Computed values

[SevenNet-0 (machine-learned potential)] ScAg4Al in F-43m: energy of formation = -0.1 eV per atom
[DFT (r2SCAN)] CoIn2 in P4/mmm: density of states within about 0.2 eV of the Fermi level = 0.631 states/eV per atom, mean Fermi velocity = 5.089 10⁵ m/s, Drude plasma energy (mean over directions) = 5.202 eV, Drude plasma energy (in the basal plane) = 5.628 eV, Drude plasma energy (along c) = 4.225 eV, resistivity times mean free path, ρλ (mean over directions) = 10.86 10⁻¹⁶ Ω m²
[DFT-LDA] Cs₂MoOF₅ in I4mm, ε_biax = -1.2% in the (001) plane: volume = 18 Å³ per atom
[DFT (r2SCAN)] RhAlCu6 in P4/mmm: energy of formation = -0.1 eV per atom
[Stillinger-Weber (force field)] 4H-ZnS in P63mc, -1% uniaxial strain along [0001]: volume = 20 Å³ per atom [measured: unstrained ZnS (4-layer polytype, P63mc): volume 19.81 Å³/atom (diffraction)]
[DFT (PBEsol)] Ta₂AsPO₁₀ in P-4m2: mean electronic relative permittivity = 4.244, long-wavelength refractive index (mean over directions) = 2.060, birefringence (extraordinary less ordinary index) = 0.069
[MACE-MPA-0 (machine-learned potential)] SrNiCuGa in R3m: shear modulus (Hill average) = 25.16 GPa, Young's modulus (Hill average) = 64.64 GPa, elastic constant C11 = 126.7 GPa, elastic constant C12 = 52.87 GPa, elastic constant C13 = 11.71 GPa, elastic constant C33 = 74.63 GPa
[hybrid DFT (HSE06)] MgRh2NiC in P4/mmm, -2.4% biaxial strain in the (110) plane, other dimensions held: calculated band gap = 0.0 eV
[RPA@r2SCAN] AlSH in P-6m2: energy of formation = -0.3 eV per atom
[PET-OMAD-S+D3(BJ) (machine-learned potential)] rhombohedral WS₂, under uniaxial strain of -2.4% in the [1-100] direction: energy relative to the unstrained cell = 7.552 meV/atom, uniaxial stress, positive in tension = -6.232 GPa
[hybrid DFT (HSE06)] Ca3AlN3 in P4/mmm, -1% uniaxial strain along [001]: density of states within about 0.2 eV of the Fermi level = 0.131 states/eV per atom, energy relative to the unstrained cell = 0.630 meV/atom, uniaxial stress, positive in tension = -1.259 GPa
[DFT (r2SCAN)] Ti₂ZnNi₃Al₂ in P-4m2: density of states within about 0.2 eV of the Fermi level = 0.534 states/eV per atom
[DFT (r2SCAN)] TiNbCuAl₃ in R3m: density of states within about 0.4 eV of the Fermi level = 0.598 states/eV per atom, highest zone-centre vibration of the computed cell = 546.1 cm⁻¹, energy of mixing from Nb2CuAl3 and Ti2CuAl3 in the R-3m structure = 13.55 meV/atom
[mBEEF] Ba₂SeH₂ in P-3m1, under an applied pressure of 8 GPa: calculated band gap = 2.7 eV
[DFT (r2SCAN)] ordered Hf₀.₅Zr₁.₅Ag in P4mm: volume = 21 Å³ per atom
[SevenNet-0 (machine-learned potential)] ErAu₅ in F-43m: bulk modulus = 114 GPa